DFT results

* Pb2WReO6 (Fm-3m): CHGNet 0.3.0 (machine-learned potential) volume per atom 13.7 A^3/atom
* GeSiO4 (Cmmm): TPSS K0 265 GPa
* wurtzite gallium phosphide (#186): PBEsol volumetric mass density 4.163 g cm⁻³, ⟨dNN⟩ 2.351 Å, cell length a 3.832 Å, lattice constant c 6.318 Å, mean bond length between the P site and its 4 nearest neighbours 2.354 Å; vs experiment: GaP (F-43m): density = 4.1297 g/cm³ (single crystal, 300 K); GaP (P63mc): a = 3.839, c = 6.34 Å (nanostructure, powder X-ray diffraction)
* In2CuLiTe4 (#82), +1% biaxial strain parallel to (001): optB88-vdW calculated minimum direct band gap 0.683 eV
* Nb6AlBi (Pm-3): PET-MAD-S 1.6 (machine-learned potential) volume per atom 18.4 A^3/atom
* Al2Ru (#139): PBE volume per atom 14.0 A^3/atom
* Zn3CaO4 (#121), -0.5% uniaxial strain parallel to [100]: LDA directionally averaged hole effective mass (harmonic mean) 1.083 m_e, elastic strain energy 0.047 meV/atom, σ_uniaxial (tensile > 0) -0.233 GPa
* Sn3CdTe4 (#221): r2SCAN (remark: doubtful: it includes the strain energy of another functional's geometry) enthalpy of formation -0.30 eV/atom
* Ge3Sn2SiN8 (#6), +2% uniaxial strain parallel to [100]: HSE06@PBE calculated band-gap energy 2.72 eV
* orthorhombic perovskite strontium stannate (#62): PBE enthalpy of formation -2.22 eV/atom
* Hg2TeS (#69): LDA electronic density of states near the Fermi level (within about 0.2 eV) 0.463 states/eV per atom
* germanium selenide, 2D slab, isotropic in-plane strain of -2%: PBEsol (remark: without LO-TO splitting) highest optical phonon frequency at Γ 231 cm^-1
* PtSb2 (P-3m1): r2SCAN electronic density of states near the Fermi level (within about 0.4 eV) 0.494 states/eV per atom
* orthorhombic PVO4 (#63), magnetic moments reversed on every other (001) plane: PBEsol volume per atom 10.5 A^3/atom; vs experiment: PVO4 (Cmcm): volume = 10.65 Å³/atom (diffraction)
* ReSrH9 (#194): LDA volume per atom 8.4 A^3/atom
* WMoO4 (P21/c): PET-MAD-S 1.6 (machine-learned potential) lowest zone-center optical phonon frequency (negative if imaginary) -391.2 cm^-1